Computed values

The (001) surface plane of rutile-type zirconia (8.1 Å film) was studied in HSE06@PBE, where its electron affinity equals 1.42 eV. Experiment gives ZrO2 (phase not stated) an electron affinity of 2.5 eV. The (11-20) surface of wurtzite AlN (space group P63mc) (9.3 Å film) was studied in PBE+D2, where its calculated E_g equals 2.99 eV. In experiments on bulk AlN (hexagonal, P63mc), the band gap is 6.28 eV (0 K). Neutral Ca on the Zn site (site 2 of 3) in ZnCaO2 (space group P3m1) (36-atom cell, from the pure elements) was studied in PBEsol, where its energy of formation equals -3.52 eV. Within optB88-vdW, an As dopant on a Si site (next to 5 Ge and 5 W) in WGeSi (space group Cm) (1 in 12) (remark: doubtful: it includes the strain energy of another functional's geometry) is found to have a substitution energy E_sub of 0.87 eV. The (11-20) surface plane of CuPt-ordered Ga0.5Al0.5As (4.0 Å film) was studied in HSE06, where its calculated direct band gap equals 2.637 eV. MoSe2 (space group Cm) was studied in PBE+D3(BJ), where its calculated E_g equals 0.74 eV. When MoSe2 (2H, P63/mmc) is measured, the band gap is 1.08 eV (300 K, photocurrent spectroscopy). The (110) surface of TiAl4 (space group C2/m) (9.0 Å film) was studied in WC (remark: doubtful: it includes the strain energy of another functional's geometry), where its γ_surf equals 1.45 J m⁻². HfZrS2Se2 (space group P-3m1) was studied in PBE+D3(BJ), where its cell parameter a equals 3.680 Å and its unit-cell parameter c equals 11.77 Å. HfLi2N2 (space group P-3m1) was studied in PET-OMat-S (machine-learned potential), where its mean atomic volume equals 10.0 A^3/atom. An isolated sheet of Pt2Zr2SeS7 was studied in PBE (remark: doubtful), where its electron affinity equals 5.24 eV. Neutral Sn on the Hf site in Hf2CSn MAX phase (32-atom cell, from the pure elements) was studied in PBEsol, where its energy of formation equals 4.38 eV. Within r2SCAN+SOC, a neutral Si vacancy in Ti3MoSi2C6 (space group C2) (36-atom cell) (remark: doubtful: the average over energy may be far from the value at the Fermi level itself, and can even change the other way) is found to have a D(E) averaged from about 0.4 eV below to about 0.4 eV above E_F of 0.280 states/eV per atom.